Relaxed structures from a DFT study of Mn on Pb's site in PbSe (Fm-3m)

They can include metastable forms and reference structures, such as a clean host or a free molecule. Learned potentials proposed many of the starting structures, and made any amorphous part.

A periodic cell (MnPb26Se27, charge +3), relaxed in r2SCAN+rVV10:
54
Lattice="9.2109 0 -9.2109 0 9.2109 -9.2109 9.2109 9.2109 0" pbc="T T T"
Se 9.185 9.206 -15.861
Pb 9.213 6.173 -15.377
Pb 15.343 12.297 -15.357
Se 15.383 15.364 -15.396
Se 12.293 12.268 -15.348
Pb 12.297 15.323 -15.346
Pb 15.344 18.416 -15.345
Se 9.193 6.153 -12.263
Pb 3.084 9.208 -12.292
Se 6.154 9.205 -12.282
Pb 9.241 9.219 -12.277
Se 12.301 9.211 -12.299
Se 9.2 12.265 -12.261
Pb 12.284 12.295 -12.297
Se 15.35 12.254 -12.292
Pb 15.352 15.322 -12.293
Se 12.245 15.365 -12.26
Pb 9.224 15.397 -12.237
Se 9.212 2.498 -9.217
Pb 3.049 6.175 -9.215
Se 6.167 6.153 -9.238
Pb 9.227 6.213 -9.201
Se 12.257 6.155 -9.205
Se 2.584 9.208 -9.242
Pb 6.133 9.223 -9.188
Se 9.213 9.218 -9.214
Pb 12.286 9.212 -9.239
Se 15.851 9.209 -9.191
Pb 9.203 12.241 -9.222
Pb 15.383 12.248 -9.218
Se 6.167 12.266 -9.231
Se 12.259 12.268 -9.198
Pb 6.186 15.391 -9.204
Se 9.212 15.911 -9.216
Pb 9.207 3.027 -6.193
Se 6.179 3.053 -6.177
Se 9.226 6.158 -6.174
Pb 3.033 9.213 -6.186
Se 12.272 9.214 -6.155
Se 9.233 12.266 -6.168
Pb 3.074 3.097 -6.142
Pb 6.143 6.128 -6.131
Se 3.071 6.163 -6.146
Se 6.126 9.212 -6.138
Pb 9.189 9.213 -6.131
Pb 6.136 3.099 -3.082
Pb 3.086 6.128 -3.072
Se 6.133 6.151 -3.083
Se 3.044 3.053 -3.041
Pb 6.185 9.208 -3.034
Pb 9.213 12.247 -3.044
Se 9.24 9.211 -2.589
Pb 3.027 3.031 -0.012
Mn 9.208 9.212 -0.006

A periodic cell (MnPb26Se27, charge +3, atomic moments summing to 2.5 μB), relaxed in r2SCAN+rVV10:
54
Lattice="9.2109 0 -9.2109 0 9.2109 -9.2109 9.2109 9.2109 0" pbc="T T T"
Pb 15.382 15.379 -18.412
Se 9.218 9.206 -15.825
Se 12.284 12.283 -15.362
Pb 12.298 15.348 -15.359
Se 15.36 15.355 -15.362
Pb 15.342 12.281 -15.347
Pb 9.215 3.052 -12.253
Pb 6.142 6.132 -12.268
Se 9.204 6.162 -12.282
Pb 3.085 9.213 -12.275
Se 6.129 9.204 -12.256
Se 12.26 9.214 -12.301
Pb 15.356 9.21 -12.258
Se 9.214 12.269 -12.262
Pb 12.288 12.287 -12.304
Se 15.364 12.268 -12.269
Se 12.264 15.362 -12.29
Pb 9.226 9.212 -12.237
Pb 9.227 15.381 -12.243
Se 9.218 2.632 -9.215
Se 6.153 6.144 -9.216
Pb 3.062 6.173 -9.218
Pb 9.22 6.172 -9.202
Se 12.261 6.151 -9.225
Se 2.961 9.211 -9.24
Pb 6.039 9.208 -9.226
Se 9.215 9.213 -9.214
Pb 12.382 9.217 -9.199
Se 15.473 9.211 -9.195
Se 6.165 12.271 -9.207
Pb 9.211 12.254 -9.223
Se 12.275 12.28 -9.215
Pb 15.37 12.255 -9.21
Se 9.207 15.786 -9.227
Pb 9.205 3.04 -6.19
Se 3.06 6.151 -6.164
Se 9.21 6.152 -6.176
Pb 3.069 9.213 -6.171
Pb 9.198 9.213 -6.17
Se 12.293 9.216 -6.175
Pb 15.35 9.208 -6.156
Se 9.22 12.26 -6.153
Pb 12.287 12.288 -6.159
Pb 9.214 15.375 -6.174
Se 6.161 3.059 -6.142
Pb 6.142 6.137 -6.125
Se 6.16 9.207 -6.128
Se 3.065 3.065 -3.069
Pb 6.132 3.076 -3.067
Pb 3.088 6.141 -3.081
Se 6.141 6.137 -3.069
Se 9.206 9.215 -2.639
Pb 3.047 3.041 -0.016
Mn 9.203 9.212 -0.016

A periodic cell (MnPb26Se27, charge +1, atomic moments summing to 3.9 μB), relaxed in r2SCAN+rVV10:
54
Lattice="9.2109 0 -9.2109 0 9.2109 -9.2109 9.2109 9.2109 0" pbc="T T T"
Pb 12.254 12.266 -18.405
Se 9.224 9.205 -15.506
Pb 6.184 9.213 -15.376
Pb 9.237 12.265 -15.384
Se 12.28 12.275 -15.358
Se 15.36 15.358 -15.382
Pb 12.305 15.345 -15.34
Pb 12.285 6.134 -12.264
Se 9.186 6.158 -12.295
Se 6.115 9.193 -12.31
Pb 9.194 9.226 -12.349
Se 12.263 9.205 -12.293
Pb 15.351 9.221 -12.289
Pb 6.155 12.285 -12.276
Se 9.188 12.281 -12.291
Pb 12.289 12.288 -12.261
Se 15.33 12.264 -12.307
Pb 15.355 15.331 -12.281
Se 12.252 15.36 -12.281
Pb 9.218 3.055 -12.223
Pb 3.052 9.214 -12.248
Pb 9.218 15.367 -12.233
Se 9.199 2.628 -9.229
Pb 6.206 3.056 -9.209
Se 12.261 6.144 -9.207
Pb 3.047 6.162 -9.202
Se 6.133 6.157 -9.242
Pb 9.224 6.26 -9.203
Se 2.906 9.206 -9.21
Pb 6.083 9.221 -9.235
Se 9.202 9.222 -9.23
Pb 12.355 9.216 -9.191
Se 15.497 9.209 -9.238
Pb 9.231 12.217 -9.2
Se 6.139 12.275 -9.241
Se 12.268 12.261 -9.209
Pb 6.196 15.368 -9.209
Se 9.207 15.757 -9.224
Mn 9.217 18.406 -9.208
Se 6.147 3.056 -6.174
Se 9.223 6.141 -6.163
Pb 0.017 6.161 -6.173
Se 6.138 9.203 -6.162
Se 9.222 12.265 -6.161
Pb 3.097 3.09 -6.126
Pb 6.165 6.134 -6.148
Se 3.07 6.158 -6.146
Pb 3.085 9.218 -6.138
Pb 9.236 9.217 -6.076
Se 12.292 9.216 -6.138
Pb 6.171 12.286 -6.14
Se 3.042 3.056 -3.071
Se 6.126 6.147 -3.093
Se 9.192 9.206 -2.943

A periodic cell (MnPb26Se27, charge -1), relaxed in r2SCAN+rVV10:
54
Lattice="9.2109 0 -9.2109 0 9.2109 -9.2109 9.2109 9.2109 0" pbc="T T T"
Pb 12.303 12.256 -18.345
Mn 9.372 9.219 -18.239
Se 9.175 9.194 -15.782
Se 12.237 12.277 -15.395
Se 15.308 15.353 -15.402
Pb 6.25 9.224 -15.32
Pb 9.291 12.257 -15.33
Pb 15.416 12.299 -15.295
Pb 12.353 15.366 -15.282
Se 9.155 6.138 -12.319
Se 6.078 9.212 -12.341
Se 12.23 9.208 -12.33
Se 9.155 12.261 -12.328
Se 15.296 12.257 -12.337
Se 12.231 15.353 -12.323
Pb 12.34 6.148 -12.213
Pb 6.206 6.156 -12.219
Pb 3.101 9.225 -12.171
Pb 9.266 9.235 -12.246
Pb 15.45 9.222 -12.187
Pb 6.206 12.301 -12.218
Pb 12.34 12.298 -12.219
Pb 9.285 15.404 -12.156
Pb 9.277 3.057 -12.131
Se 9.156 2.476 -9.261
Se 6.103 6.142 -9.267
Se 12.221 6.142 -9.258
Se 9.147 9.263 -9.278
Se 6.092 12.258 -9.267
Se 12.217 12.27 -9.253
Se 9.145 15.91 -9.272
Se 2.619 9.195 -9.241
Pb 6.181 9.235 -9.16
Pb 12.444 9.223 -9.155
Se 15.437 9.209 -9.237
Pb 6.291 3.061 -9.149
Pb 3.102 6.195 -9.123
Pb 9.293 6.3 -9.128
Pb 9.304 12.397 -9.119
Pb 6.263 15.399 -9.139
Se 6.1 3.05 -6.201
Se 3.024 6.137 -6.185
Se 9.162 6.141 -6.199
Se 6.09 9.208 -6.192
Se 12.232 9.214 -6.188
Se 9.167 12.27 -6.203
Pb 3.142 3.076 -6.073
Pb 6.21 6.147 -6.083
Pb 0.089 6.193 -6.107
Pb 3.122 9.215 -6.094
Pb 9.269 9.224 -5.988
Se 3.009 3.051 -3.11
Se 6.089 6.152 -3.122
Se 9.182 9.21 -3.003

A periodic cell (MnPb26Se27, charge -1, atomic moments summing to 4.2 μB), relaxed in r2SCAN+rVV10 with forces of up to 0.11 eV/Å left:
54
Lattice="9.2109 0 -9.2109 0 9.2109 -9.2109 9.2109 9.2109 0" pbc="T T T"
Pb 12.287 12.275 -18.377
Mn 9.363 9.211 -18.242
Se 9.2 9.209 -15.548
Pb 9.266 12.276 -15.354
Se 12.249 12.272 -15.392
Se 15.33 15.352 -15.415
Pb 6.212 9.211 -15.343
Pb 12.344 15.349 -15.301
Pb 6.177 6.139 -12.255
Se 9.162 6.143 -12.33
Se 6.087 9.208 -12.336
Pb 9.222 9.214 -12.302
Se 12.226 9.206 -12.306
Pb 6.176 12.292 -12.253
Se 9.162 12.261 -12.332
Se 15.299 12.263 -12.337
Se 12.222 15.353 -12.309
Pb 9.245 3.04 -12.205
Pb 12.315 6.146 -12.236
Pb 3.08 9.214 -12.214
Pb 12.317 12.283 -12.24
Pb 9.249 15.389 -12.215
Se 9.166 2.649 -9.264
Se 6.1 6.144 -9.267
Se 9.154 9.218 -9.278
Se 15.394 9.201 -9.252
Se 6.096 12.258 -9.266
Se 9.16 15.764 -9.27
Pb 6.229 3.042 -9.183
Pb 3.083 6.164 -9.16
Pb 9.253 6.202 -9.182
Se 12.211 6.158 -9.245
Se 2.863 9.21 -9.227
Pb 6.125 9.213 -9.209
Pb 12.407 9.219 -9.157
Pb 9.257 12.255 -9.174
Se 12.212 12.266 -9.246
Pb 6.217 15.384 -9.178
Se 6.117 3.056 -6.207
Se 3.038 6.142 -6.18
Se 9.186 6.157 -6.22
Se 6.123 9.206 -6.2
Se 12.262 9.204 -6.169
Se 9.184 12.27 -6.219
Pb 3.128 3.076 -6.09
Pb 6.194 6.144 -6.114
Pb 0.058 6.159 -6.133
Pb 3.132 9.217 -6.091
Pb 6.194 12.285 -6.112
Pb 9.274 9.222 -6.039
Se 3.008 3.058 -3.099
Se 6.087 6.146 -3.126
Se 9.174 9.202 -3.063
Pb 6.193 9.213 -3.029

A periodic cell (MnPb26Se27, atomic moments summing to 4.6 μB), relaxed in r2SCAN+rVV10:
54
Lattice="9.2109 0 -9.2109 0 9.2109 -9.2109 9.2109 9.2109 0" pbc="T T T"
Pb 12.259 12.262 -18.398
Se 9.21 9.21 -15.532
Pb 6.187 9.212 -15.376
Pb 9.244 12.262 -15.381
Se 12.278 12.278 -15.364
Se 15.357 15.352 -15.392
Pb 12.311 15.356 -15.329
Pb 6.152 6.139 -12.279
Se 9.189 6.147 -12.285
Pb 12.291 6.145 -12.259
Se 6.121 9.206 -12.303
Pb 9.19 9.213 -12.344
Se 12.254 9.209 -12.283
Pb 6.153 12.282 -12.278
Se 9.19 12.266 -12.287
Pb 12.291 12.282 -12.26
Se 15.328 12.272 -12.309
Se 12.248 15.353 -12.282
Pb 9.217 3.044 -12.229
Pb 3.051 9.214 -12.243
Pb 9.219 15.379 -12.23
Se 9.199 2.686 -9.229
Pb 6.203 3.045 -9.213
Se 6.143 6.149 -9.238
Pb 3.053 6.168 -9.186
Pb 9.23 6.21 -9.2
Se 12.245 6.156 -9.222
Mn 0.021 9.211 -9.195
Se 2.891 9.21 -9.218
Pb 6.087 9.212 -9.24
Se 9.197 9.213 -9.232
Pb 12.37 9.217 -9.176
Se 15.494 9.206 -9.232
Pb 9.234 12.226 -9.196
Se 6.141 12.263 -9.236
Se 12.247 12.266 -9.22
Pb 6.2 15.376 -9.21
Se 9.197 15.736 -9.231
Se 6.146 3.064 -6.181
Se 3.065 6.143 -6.153
Pb 0.033 6.168 -6.164
Se 9.206 6.154 -6.184
Se 6.145 9.208 -6.176
Se 12.276 9.212 -6.155
Se 9.207 12.269 -6.183
Pb 3.1 3.076 -6.117
Pb 6.17 6.145 -6.136
Pb 3.093 9.214 -6.128
Pb 9.254 9.216 -6.061
Pb 6.17 12.281 -6.137
Se 3.038 3.065 -3.07
Se 6.118 6.141 -3.097
Pb 6.148 9.212 -3.074
Se 9.196 9.207 -2.944

A periodic cell (MnPb26Se27, charge +2, atomic moments summing to 3.2 μB), relaxed in r2SCAN+rVV10:
54
Lattice="9.2109 0 -9.2109 0 9.2109 -9.2109 9.2109 9.2109 0" pbc="T T T"
Se 9.218 9.209 -15.603
Pb 6.166 9.213 -15.369
Se 12.286 12.286 -15.353
Se 15.364 15.351 -15.375
Pb 12.294 15.352 -15.348
Pb 6.143 6.142 -12.285
Se 9.194 6.131 -12.284
Se 6.132 9.208 -12.294
Pb 9.212 9.211 -12.332
Se 12.274 9.21 -12.282
Se 9.198 12.281 -12.271
Pb 12.282 12.28 -12.289
Se 15.349 12.272 -12.287
Se 12.264 15.349 -12.278
Pb 9.223 15.392 -12.243
Se 9.216 2.735 -9.211
Pb 6.181 3.039 -9.21
Se 6.144 6.13 -9.232
Se 12.266 6.137 -9.206
Pb 3.044 6.176 -9.217
Pb 9.218 6.17 -9.21
Se 2.839 9.206 -9.217
Pb 6.091 9.211 -9.222
Se 9.215 9.213 -9.218
Pb 12.337 9.216 -9.209
Se 15.584 9.213 -9.218
Se 6.154 12.285 -9.23
Pb 9.213 12.279 -9.214
Se 12.274 12.291 -9.203
Pb 6.185 15.389 -9.204
Se 9.205 15.65 -9.225
Mn 9.208 18.41 -9.213
Pb 9.209 3.032 -6.187
Se 6.159 3.073 -6.16
Se 9.225 6.14 -6.163
Pb 0.004 6.18 -6.174
Pb 3.047 9.216 -6.17
Se 6.154 9.211 -6.157
Se 9.227 12.292 -6.151
Pb 3.078 3.072 -6.142
Se 3.073 6.149 -6.148
Pb 6.151 6.146 -6.136
Pb 9.221 9.216 -6.092
Se 12.293 9.213 -6.142
Pb 6.141 12.28 -6.144
Se 3.058 3.07 -3.061
Pb 6.138 3.073 -3.078
Pb 3.079 6.144 -3.072
Se 6.134 6.136 -3.082
Pb 6.175 9.209 -3.053
Pb 12.267 9.212 -3.061
Pb 0.006 3.036 -3.034
Se 9.205 9.213 -2.837
Pb 3.032 3.035 -0.01

A periodic cell (MnPb26Se27, atomic moments summing to 4.6 μB), relaxed in r2SCAN+rVV10 with forces of up to 0.13 eV/Å left:
54
Lattice="9.2109 0 -9.2109 0 9.2109 -9.2109 9.2109 9.2109 0" pbc="T T T"
Pb 12.276 12.262 -18.36
Se 9.169 9.197 -15.577
Pb 9.26 12.255 -15.352
Se 12.225 12.271 -15.386
Se 15.304 15.34 -15.405
Pb 6.205 9.211 -15.347
Pb 12.307 9.216 -15.303
Pb 12.32 15.356 -15.293
Se 9.144 6.133 -12.319
Se 6.083 9.194 -12.329
Pb 9.215 9.207 -12.291
Se 12.211 9.195 -12.299
Se 9.143 12.248 -12.328
Se 15.285 12.255 -12.332
Se 12.21 15.342 -12.308
Pb 9.245 3.04 -12.185
Pb 6.173 6.134 -12.235
Pb 12.31 6.144 -12.219
Pb 3.073 9.214 -12.211
Pb 15.379 9.207 -12.237
Pb 6.17 12.279 -12.235
Pb 12.31 12.276 -12.224
Pb 9.241 15.372 -12.199
Se 9.149 2.668 -9.259
Se 6.088 6.132 -9.258
Se 9.142 9.211 -9.262
Se 6.081 12.252 -9.258
Se 9.147 15.724 -9.261
Pb 6.223 3.036 -9.17
Se 12.195 6.141 -9.24
Pb 9.248 6.2 -9.157
Se 2.85 9.202 -9.239
Pb 6.102 9.207 -9.197
Se 15.4 9.194 -9.249
Pb 9.251 12.251 -9.156
Se 12.198 12.256 -9.237
Pb 6.209 15.374 -9.172
Pb 3.076 6.166 -9.15
Mn 0.09 9.2 -9.146
Pb 12.38 9.208 -9.146
Se 6.095 3.051 -6.195
Se 3.018 6.131 -6.173
Se 9.157 6.137 -6.208
Se 6.095 9.195 -6.188
Se 12.232 9.2 -6.164
Se 9.161 12.255 -6.203
Pb 3.119 3.068 -6.076
Pb 6.189 6.143 -6.102
Pb 0.048 6.172 -6.128
Pb 6.18 12.275 -6.103
Pb 9.261 9.205 -6.025
Se 2.997 3.055 -3.095
Se 6.073 6.133 -3.122
Se 9.154 9.194 -2.967

A periodic cell (MnPb26Se27, atomic moments summing to 4.6 μB), relaxed in r2SCAN+rVV10 with forces of up to 0.11 eV/Å left:
54
Lattice="9.2109 0 -9.2109 0 9.2109 -9.2109 9.2109 9.2109 0" pbc="T T T"
Se 9.207 9.209 -15.544
Pb 9.25 12.27 -15.395
Se 12.286 12.281 -15.389
Pb 12.313 15.355 -15.355
Se 15.359 15.351 -15.403
Pb 6.163 6.14 -12.294
Se 9.201 6.142 -12.313
Se 6.133 9.209 -12.318
Pb 9.193 9.211 -12.343
Se 12.273 9.214 -12.311
Pb 6.171 12.286 -12.289
Se 9.2 12.268 -12.318
Pb 12.306 12.284 -12.277
Se 15.34 12.277 -12.332
Se 12.267 15.356 -12.312
Pb 9.232 15.391 -12.242
Se 9.215 2.643 -9.256
Se 6.154 6.147 -9.258
Pb 6.043 9.217 -9.257
Se 9.244 9.218 -9.274
Se 6.147 12.272 -9.258
Se 9.215 15.771 -9.254
Pb 6.22 3.056 -9.225
Pb 3.058 6.184 -9.215
Pb 9.236 6.215 -9.218
Se 12.269 6.157 -9.244
Se 2.993 9.215 -9.235
Pb 12.331 9.223 -9.208
Se 15.502 9.208 -9.242
Pb 9.251 12.236 -9.213
Pb 3.064 12.258 -9.214
Se 12.26 12.275 -9.245
Pb 6.209 15.372 -9.226
Mn 18.234 9.208 -9.059
Se 6.146 3.067 -6.194
Se 3.073 6.144 -6.176
Pb 6.174 6.142 -6.155
Se 9.215 6.15 -6.202
Pb 0.035 6.155 -6.184
Pb 3.093 9.216 -6.169
Se 6.138 9.209 -6.174
Se 12.283 9.213 -6.167
Pb 15.366 9.213 -6.17
Pb 6.18 12.283 -6.153
Se 9.214 12.27 -6.201
Pb 3.106 3.079 -6.142
Pb 9.244 9.214 -6.068
Se 3.053 3.069 -3.104
Se 6.13 6.143 -3.116
Pb 3.09 6.151 -3.07
Pb 6.149 9.216 -3.11
Pb 0.023 3.03 -3.03
Se 9.201 9.207 -3.041
Pb 12.246 9.215 -3.048

A periodic cell (MnPb26Se27, atomic moments summing to 4.6 μB), relaxed in r2SCAN+rVV10:
54
Lattice="9.2109 0 -9.2109 0 9.2109 -9.2109 9.2109 9.2109 0" pbc="T T T"
Pb 12.291 12.283 -18.353
Pb 15.435 15.401 -18.365
Mn 9.383 9.204 -18.238
Se 9.192 9.207 -15.549
Se 12.245 12.284 -15.386
Se 15.323 15.348 -15.402
Pb 6.218 9.227 -15.328
Pb 12.349 9.229 -15.286
Pb 9.284 12.283 -15.344
Pb 12.35 15.373 -15.287
Se 9.157 6.146 -12.319
Se 6.096 9.205 -12.324
Pb 9.246 9.234 -12.276
Se 12.227 9.206 -12.306
Se 9.157 12.269 -12.331
Se 15.302 12.271 -12.329
Se 12.228 15.348 -12.308
Pb 9.271 3.048 -12.175
Pb 6.197 6.154 -12.228
Pb 12.334 6.163 -12.215
Pb 3.096 9.229 -12.204
Pb 15.419 9.227 -12.216
Pb 6.197 12.295 -12.228
Pb 12.332 12.287 -12.216
Pb 9.271 15.401 -12.198
Se 9.163 2.644 -9.257
Se 6.101 6.146 -9.263
Se 9.148 9.249 -9.273
Se 6.09 12.268 -9.262
Se 9.161 15.745 -9.259
Pb 6.249 3.047 -9.155
Se 12.207 6.155 -9.245
Pb 9.269 6.261 -9.156
Se 2.864 9.207 -9.226
Pb 6.146 9.233 -9.179
Se 15.379 9.206 -9.246
Se 12.212 12.274 -9.241
Pb 3.108 6.176 -9.142
Pb 12.403 9.232 -9.143
Pb 9.278 12.314 -9.146
Se 6.113 3.065 -6.192
Se 3.033 6.14 -6.175
Se 9.175 6.154 -6.213
Se 6.114 9.206 -6.19
Se 12.252 9.21 -6.168
Se 9.178 12.276 -6.208
Pb 3.14 3.081 -6.073
Pb 0.071 6.175 -6.104
Pb 6.208 6.161 -6.09
Pb 6.208 12.289 -6.092
Pb 9.283 9.234 -6.026
Se 3.017 3.066 -3.096
Se 6.091 6.14 -3.117
Se 9.172 9.206 -3.047

A periodic cell (MnPb63Se64, atomic moments summing to 4.6 μB), relaxed in r2SCAN+rVV10:
128
Lattice="-12.2813 0 12.2813 0 12.2813 12.2813 -12.2813 12.2813 0" pbc="T T T"
Mn -12.28 12.284 0.01
Se -12.24 12.288 2.826
Pb -6.098 3.079 3.11
Se -3.036 3.078 3.107
Se -6.104 6.148 3.101
Pb -9.171 6.15 3.105
Se -9.173 9.216 3.103
Pb -12.237 9.257 3.083
Pb -15.262 12.288 3.083
Pb -12.238 15.317 3.082
Pb -9.167 3.078 6.18
Se -6.103 3.073 6.174
Pb -12.234 6.15 6.182
Se -9.176 6.148 6.172
Pb -6.098 6.148 6.178
Se -3.029 6.148 6.175
Pb -15.306 9.218 6.181
Se -12.244 9.23 6.178
Pb -9.169 9.222 6.175
Se -6.103 9.221 6.174
Pb -18.373 12.289 6.187
Se -15.3 12.289 6.18
Pb -12.235 12.29 6.195
Se -9.182 12.289 6.164
Se -12.244 15.348 6.179
Pb -15.307 15.359 6.181
Se -9.171 3.077 9.242
Se -12.243 6.142 9.249
Se -6.102 6.148 9.248
Pb -12.235 9.212 9.246
Se -9.174 9.221 9.245
Se -3.03 9.218 9.247
Pb -15.313 12.289 9.249
Se -12.228 12.289 9.225
Pb -9.158 12.289 9.245
Pb -12.235 15.365 9.245
Se -9.174 15.357 9.245
Se -12.243 18.434 9.249
Pb -12.235 3.051 9.276
Pb -15.304 6.15 9.253
Pb -9.169 6.147 9.253
Pb -18.378 9.219 9.252
Se -15.308 9.225 9.251
Pb -6.098 9.219 9.25
Pb -21.482 12.288 9.298
Se -18.38 12.289 9.258
Se -6.089 12.289 9.256
Pb -18.379 15.359 9.251
Se -15.308 15.354 9.251
Pb -15.305 18.428 9.252
Se -12.238 2.891 12.322
Pb -15.282 3.056 12.324
Se -15.309 6.143 12.316
Pb -12.231 6.109 12.325
Se -9.178 6.137 12.314
Pb -18.376 6.15 12.322
Se -18.381 9.229 12.314
Pb -15.313 9.213 12.323
Se -12.236 9.198 12.322
Pb -9.157 9.203 12.323
Se -6.098 9.23 12.316
Pb -21.477 9.258 12.321
Se -21.737 12.287 12.32
Pb -18.367 12.289 12.322
Se -15.337 12.289 12.331
Se -9.136 12.289 12.319
Pb -6.055 12.288 12.333
Se -2.76 12.29 12.322
Pb -21.478 15.315 12.321
Se -18.38 15.347 12.314
Se -6.098 15.347 12.316
Pb -15.315 15.364 12.323
Se -12.236 15.379 12.324
Pb -9.158 15.37 12.322
Pb -18.376 18.425 12.322
Se -15.309 18.433 12.316
Se -9.178 18.44 12.313
Pb -12.233 18.461 12.324
Pb -15.281 21.521 12.325
Se -12.238 21.687 12.322
Pb -12.201 12.285 12.352
Pb -21.496 12.288 15.343
Pb -15.305 6.148 15.389
Se -12.245 6.138 15.381
Pb -18.383 9.223 15.388
Se -15.313 9.222 15.385
Pb -12.235 9.204 15.4
Se -9.173 9.219 15.386
Se -18.396 12.289 15.377
Pb -15.315 12.289 15.399
Se -12.242 12.289 15.421
Pb -9.147 12.287 15.412
Se -6.095 12.289 15.377
Se -21.454 15.36 15.385
Pb -18.382 15.354 15.389
Se -15.313 15.356 15.385
Pb -12.236 15.37 15.399
Se -9.173 15.358 15.386
Pb -21.452 18.425 15.387
Se -18.385 18.429 15.383
Pb -15.305 18.428 15.389
Se -12.245 18.439 15.382
Pb -18.378 21.498 15.392
Se -15.316 21.499 15.389
Pb -15.307 9.22 18.461
Se -12.242 9.229 18.461
Pb -18.377 12.289 18.461
Se -15.303 12.289 18.471
Pb -12.224 12.288 18.495
Se -9.181 12.288 18.465
Se -12.243 15.348 18.462
Pb -21.45 15.355 18.457
Se -18.384 15.356 18.455
Pb -15.306 15.358 18.461
Pb -24.515 18.426 18.463
Se -21.456 18.429 18.454
Pb -18.379 18.429 18.46
Se -15.31 18.43 18.456
Pb -21.447 21.498 18.462
Se -18.384 21.504 18.455
Pb -18.379 15.358 21.532
Se -15.312 15.36 21.529
Pb -21.45 18.429 21.534
Se -18.384 18.43 21.529
Se -21.452 21.499 21.523
Pb -15.274 12.289 21.563
Pb -24.516 21.524 21.558
Se -12.237 12.289 21.788

A periodic cell (MnPb63Se64, atomic moments summing to 4.6 μB), relaxed in r2SCAN+rVV10:
128
Lattice="-12.2813 0 12.2813 0 12.2813 12.2813 -12.2813 12.2813 0" pbc="T T T"
Pb -3.031 3.034 0.018
Pb -6.126 6.144 0.019
Pb -9.232 9.241 0.013
Mn -12.273 12.283 0.011
Se -12.262 12.283 2.815
Pb -15.294 12.284 3.048
Pb -6.122 3.072 3.087
Se -3.055 3.071 3.084
Pb -9.196 6.147 3.088
Se -6.124 6.143 3.085
Se -9.198 9.213 3.08
Pb -12.268 9.256 3.054
Pb -9.242 12.283 3.053
Pb -12.268 15.31 3.054
Se -12.266 9.221 6.148
Se -9.201 12.283 6.139
Se -12.266 15.346 6.15
Pb -9.196 3.075 6.158
Se -6.126 3.07 6.155
Pb -12.264 6.144 6.157
Se -9.195 6.142 6.154
Pb -6.122 6.144 6.157
Se -3.051 6.143 6.155
Pb -15.333 9.214 6.155
Pb -9.197 9.214 6.151
Se -6.125 9.215 6.155
Pb -18.404 12.283 6.157
Se -15.327 12.283 6.15
Pb -12.275 12.283 6.158
Pb -15.334 15.352 6.154
Se -9.195 3.071 9.224
Pb -15.334 6.138 9.23
Se -12.264 6.134 9.227
Pb -9.192 6.14 9.226
Se -6.123 6.142 9.229
Pb -18.407 9.211 9.23
Se -15.335 9.212 9.225
Pb -12.264 9.206 9.216
Se -9.194 9.213 9.223
Pb -6.121 9.214 9.229
Se -3.053 9.214 9.227
Se -18.41 12.283 9.236
Pb -15.347 12.283 9.218
Se -12.259 12.283 9.178
Pb -9.187 12.283 9.22
Se -6.11 12.283 9.232
Pb -18.408 15.355 9.229
Se -15.335 15.354 9.225
Pb -12.264 15.361 9.215
Se -9.194 15.353 9.223
Pb -6.121 15.352 9.229
Pb -15.335 18.429 9.23
Se -12.264 18.432 9.227
Pb -12.265 3.048 9.257
Pb -21.502 12.283 9.254
Pb -3.027 12.283 9.269
Pb -12.265 21.518 9.257
Se -12.267 2.84 12.29
Se -15.33 6.132 12.296
Pb -12.271 6.12 12.303
Se -9.2 6.133 12.294
Se -18.415 9.223 12.295
Pb -15.355 9.205 12.297
Se -12.268 9.196 12.299
Pb -9.184 9.204 12.296
Se -6.119 9.22 12.296
Se -21.703 12.283 12.287
Pb -18.474 12.283 12.294
Se -15.361 12.283 12.305
Pb -12.293 12.283 12.328
Se -9.147 12.283 12.291
Pb -6.123 12.282 12.307
Se -2.787 12.283 12.29
Pb -21.515 15.324 12.295
Se -18.414 15.342 12.296
Se -6.118 15.345 12.296
Pb -15.356 15.362 12.297
Se -12.267 15.368 12.301
Pb -9.186 15.362 12.296
Pb -18.407 18.423 12.301
Se -15.329 18.433 12.296
Pb -12.274 18.442 12.301
Se -9.2 18.433 12.294
Pb -15.311 21.533 12.298
Se -12.266 21.727 12.29
Pb -15.332 6.14 15.366
Se -12.264 6.131 15.357
Pb -18.41 9.218 15.365
Se -15.338 9.212 15.367
Pb -12.264 9.204 15.386
Se -9.196 9.213 15.364
Se -18.423 12.283 15.355
Pb -15.346 12.283 15.379
Se -12.272 12.284 15.394
Pb -9.184 12.283 15.38
Se -6.117 12.283 15.36
Pb -18.41 15.348 15.366
Se -21.48 15.351 15.362
Se -15.338 15.354 15.367
Pb -12.265 15.361 15.385
Se -9.196 15.353 15.364
Pb -21.476 18.419 15.37
Se -18.405 18.423 15.366
Pb -15.332 18.427 15.366
Se -12.265 18.436 15.357
Pb -18.403 21.494 15.367
Se -15.336 21.496 15.365
Pb -15.333 9.218 18.441
Se -12.266 9.224 18.445
Pb -18.404 12.283 18.436
Se -9.204 12.283 18.443
Pb -15.334 15.348 18.441
Se -12.266 15.343 18.446
Pb -21.478 15.352 18.433
Se -18.406 15.351 18.437
Pb -24.545 18.424 18.438
Se -21.477 18.423 18.436
Pb -18.403 18.422 18.439
Se -15.333 18.423 18.436
Pb -21.477 21.491 18.439
Se -18.407 21.495 18.437
Se -15.325 12.283 18.453
Pb -12.264 12.282 18.506
Se -15.334 15.352 21.509
Pb -21.473 18.426 21.507
Se -18.404 18.424 21.51
Se -21.476 21.494 21.504
Se -12.261 12.283 21.726
